## As$_2$BaRb$_2$ (space group P6$_3$/mmc)
hybrid DFT (HSE06) results
formation energy: -0.7 eV/atom

## BiLaOSe$_2$ (space group P2$_1$/m)
r²SCAN+rVV10 results
magnetization M: 0.0 μB/atom

## Co$_2$SiO$_4$ (cobalt orthosilicate) (space group I-42d)
PBEsol, harmonic results
lowest non-acoustic phonon frequency at Γ using the PBEsol functional (negative values denote imaginary modes): 80 cm^-1
highest Γ-point phonon frequency without LO-TO splitting (PBEsol): 867 cm^-1
lowest cell-doubling zone-boundary phonon frequency from PBEsol (imaginary frequencies given as negative): 60 cm^-1
most negative phonon frequency (PBEsol, 0 if no imaginary modes): 0 cm^-1
maximum phonon frequency (PBEsol): 909 cm^-1
average phonon wavenumber in GGA-PBEsol: 402 cm^-1
lab value: Co2SiO4 (Fd-3m): highest zone-centre phonon = 838 cm⁻¹ (Raman)

## Tm2HfO4Br2 (space group Ccce)
DFT (PBE) results
formation energy: -3.1 eV/atom

## BaCrSe$_3$ (space group P-1)
r²SCAN+rVV10 results
magnetization M: 0.0 μB/atom

## BaH$_6$MnRu (space group Cc)
a test of r²SCAN's magnetic order (no splitting calculated) results
mean AM spin splitting at the HSE06 level: 0.000 eV

## LiAl2SbO6 (space group R3)
DFT (r2SCAN) results
bulk modulus K: 186 GPa

## rhombohedral iron(III) fluoride, transition: Néel
r²SCAN+U fit to orders, mean field results
Néel temperature in the mean-field approximation from a fit to the energies of magnetic configurations: 531 K

## FeMn$_2$Pt$_4$Zr (space group P4/mmm)
DFT (r2SCAN) results
volume: 15 Å³ per atom

## chalcopyrite silver aluminum telluride, (110)-oriented surface
DD-RSH-CAM, with the vacuum from r²SCAN results
E$_{vac}$ − E$_{VBM}$ (DD-RSH-CAM): 5.84 eV
DD-RSH-CAM electron affinity: 3.29 eV

## AlC$_3$Nb$_2$Ti$_2$ MAX phase
DFT (r2SCAN) results
magnetization M: 0.0 μB/atom

## Li$_3$As (lithium arsenide) (space group Fm-3m)
DFT (PBE) results
magnetization M: 0.0 μB/atom

## ordered InSb$_{0.5}$As$_{0.5}$ (space group I-42d)
r²SCAN with spin-orbit coupling results
Rashba parameter at the conduction band minimum (r2SCAN): 0.01 eV Å
valley splitting at the valence band maximum (r2SCAN): 0.000 meV

## BNi$_2$Zn$_2$ (space group C2/m)
DFT (r2SCAN) results
magnetization M: 0.0 μB/atom

## Co$_2$O$_{12}$U$_5$ (space group P-1)
r²SCAN+U results
formation energy: -3.1 eV/atom

## ordered Ba$_{0.6}$Sr$_{0.4}$F$_2$ (space group R-3m)
hybrid DFT (HSE06) results
theoretical minimum vertical gap between the valence and conduction bands: 8.77 eV